Simulation summary

formula & symmetry & system & functional & remark & result & experimental value \\
\hline
Ca₃BAsO₃ & P6₃/mmc, #194 & - & DFT-PBE & - & electron band mass 0.27 mₑ & - \\
BiSbSTe2 & R3m & - & PET-MAD-S 1.6+D3(BJ) (machine-learned potential) & - & volume per atom 30.5 Å³/atom & - \\
titanium vanadium niobium oxide (TiV₂NbO₈) & C2/m, #12 & - & DFT-PBE & - & ΔH_f -2.57 eV atom⁻¹ & - \\
tetragonal scheelite bismuth vanadate & - & - & PBE+U & - & maximum spin magnetic moment on a single atom 0.000 Bohr magnetons & - \\
TaPb2CGe2 & P3m1 & - & DFT-PBE & - & ΔH_f 0.71 eV atom⁻¹ & - \\
gallium aluminum oxide (GaAl₃O₆) & Cm, #8 & (100) in-plane biaxial strain of +1% & DFT-PBE & - & first-shell Ga bond distance (max.) 2.106 Å; strain perpendicular to the (100) plane -1.096 % & - \\
rock-salt NaBr & Fm-3m & +1.5% biaxial strain in the (111) plane, other dimensions held & GW (G0W0 from PBE) & - & calculated lowest direct bandgap 6.373 eV & unstrained NaBr (Fm-3m): optical gap 6.7 eV (lowest absorption peak) \\
intermetallic NiCu₃ & Pm3̄m, #221 & constrained to the PtCu₃ lattice & WC & - & mean magnitude of the group velocity on the Fermi surface 3.946 10⁵ m/s; maximum spin magnetic moment on a single atom 0.000 Bohr magnetons & - \\
tetragonal tungsten disilicide & - & - & WC & - & volume per atom 13.5 Å³/atom & volume 13.48 Å³/atom (diffraction) \\
HfTa3Si2Ge2 & Pm & at 3 GPa & LAK & - & electronic density of states near the Fermi level (within about 0.2 eV) 0.478 states/eV per atom & - \\
MgCd2O3 & P3m1 & - & DFT-PBEsol & - & volume per atom 14.6 Å³/atom & - \\
Pb₂TeS & Fmmm, #69 & 4 GPa & DFT-PBE & - & electronic density of states near the Fermi level (within about 0.2 eV) 0.308 states/eV per atom & - \\
barium strontium lead oxide (Ba₂SrPbO) & P4/mmm, #123 & (001) in-plane biaxial strain of +2.4% & DFT-HSE06 & - & calculated energy gap 0.19 eV & - \\
B₂NP & Cm, #8 & (001) in-plane biaxial strain of +1.5% & GFN1-xTB (tight binding) & - & direction-averaged hole mass m_h (harmonic mean) 0.462 mₑ; strain energy 6.070 meV atom⁻¹; mean in-plane stress σ_∥ (positive = tensile) 7.108 GPa & - \\
cubic BiBa₂SbO₆ & - & (001) plane strained biaxially by +2.4%, remaining dimensions unchanged & DFT-PBE & - & electron band mass 0.31 mₑ & - \\
stannite HgCu₂SiTe₄ & - & (001) in-plane biaxial strain of -3.6% & DFT-r2SCAN & - & strain energy 15.94 meV atom⁻¹; mean in-plane stress σ_∥ (positive = tensile) -2.602 GPa & - \\
HfCr₂CN₂ & I4/mmm, #139 & - & DFT-PBEsol & not the ground state & calculated energy gap 0.00 eV & - \\
tin silicide (SnSi₄) & R3m, #160 & - & DFT-PBEsol & - & volume per atom 22.6 Å³/atom & - \\
cubic CsPbBr3 & Pm-3m & -1% uniaxial strain along [110] & HSE06@PBE & - & calculated lowest direct bandgap 1.953 eV & - \\
cubic ReO3 & Pm-3m & -1% uniaxial strain along [001] & MACE-MPA-0 (machine-learned potential) & without LO-TO splitting & highest Γ-point phonon frequency 753 1/cm & - \\
PZT 50/50 & Imm2, #44 & - & DFT-r2SCAN & doubtful: the cell's symmetry or starting geometry may have kept it from a lower structure & calculated lowest direct bandgap 3.183 eV & - \\
SrCaNi2O4 & Pmmm & - & DFT-r2SCAN & - & maximum spin magnetic moment on a single atom 1.300 Bohr magnetons & - \\
Ge₂BiSbTe₅ & P1, #1 & P1 site ordering, fraction of unlike pairs = 33% & DFT-PBE & - & ΔH_f -0.10 eV atom⁻¹ & - \\
Hg₂SSe & P4̄m2, #115 & constrained to the Cd₂SSe lattice & DFT-PBEsol & - & Hill shear modulus 10.90 GPa; VRH Young's modulus 31.01 GPa; elastic stiffness coefficient c11 89.70 GPa; elastic stiffness coefficient c12 48.71 GPa; elastic stiffness coefficient c13 62.63 GPa; elastic stiffness coefficient c33 75.34 GPa & - \\